First-principles data

ordered Cs0.2Rb0.8Au (space group I4/m) / GGA-PBE / volume per atom 46 Å^3/atom
TlUS3 (space group R-3) / r²SCAN+rVV10 / volume per atom 29 Å^3/atom
AuCu3-type TmPt3 / GGA-PBE (remark: 4f moments left out) / total magnetic moment per atom 0.0 Bohr magnetons per atom
TlBiOF2 (space group P4/nmm) / r²SCAN / volume per atom 19 Å^3/atom
Tm(OH)2Cl (space group P21/m) / GGA-PBE / E_form -2.1 eV atom⁻¹
Sr2RhSi3 (space group P6/mmm) / r²SCAN / theoretical density 4.38 g/cm3 / energy relative to competing phases 52 meV atom⁻¹ / cohesive energy of the solid 4.48 eV atom⁻¹ / total DOS at the Fermi energy 0.54 per eV per atom
ZnIn2S4 (space group Cmc21) / GGA-PBE / volume per atom 24 Å^3/atom; vs measured: ZnIn2S4 (R3m): volume = 22.90 Å³/atom (diffraction)
EuAuIn2 (space group Cmcm) / r²SCAN / volume per atom 25 Å^3/atom; vs measured: volume = 24.37 Å³/atom (diffraction)